Task: estimate the DD-r²SCANH result for MgCd2S3 (space group Immm, no. 71) (+3% shear deformation between [010] and [001]).
Answer: theoretical electronic band gap 1.89 eV

Task: estimate the MGGAC result for ScInW2O8 (space group P-3m1, no. 164) (remark: doubtful).
Answer: effective mass of electrons 1.30 mₑ

Q: What does AM05 give for Hf4NiAl (space group I422, no. 97)?
A: The average DOS within approximately ±0.2 eV of the Fermi level is 1.127 states/eV per atom.

Q: What does PET-OMat-S (machine-learned potential) give for NaGeP (space group P63mc)?
A: The C44 is 14.75 GPa, the Hill-averaged Poisson ratio is 0.237, the isotropic aggregate VP is 4.691 km s⁻¹, the vt (polycrystal) is 2.754 km s⁻¹ and the Debye temperature ΘD from the average sound velocity is 323.5 K.

Task: estimate the PBEsol+D3(BJ) result for Ba2AgAu4As3 (space group P-4m2, no. 115).
Answer: average volume per atom 21.8 Å^3/atom

Q: What does AM05 give for CsAgZnSe2 (space group I-4m2)?
A: The average volume per atom is 26.4 Å^3/atom.

Q: What does r²SCAN+D3(BJ) give for CuC2N3 (space group Cmcm, no. 63) (biaxially strained by +2% in the (001) plane) (remark: without LO-TO splitting)?
A: The highest-frequency Γ mode without LO–TO splitting is 2400 cm^-1.
Measurements on unstrained CuC2N3 (Cmcm) find a highest zone-centre phonon of 2294 cm⁻¹ (powder, Raman and infrared spectroscopy).

Q: What does r2SCAN give for NiPtH6 (space group R-3, no. 148) (remark: without LO-TO splitting)?
A: The highest-frequency Γ mode without LO–TO splitting is 2097 cm^-1.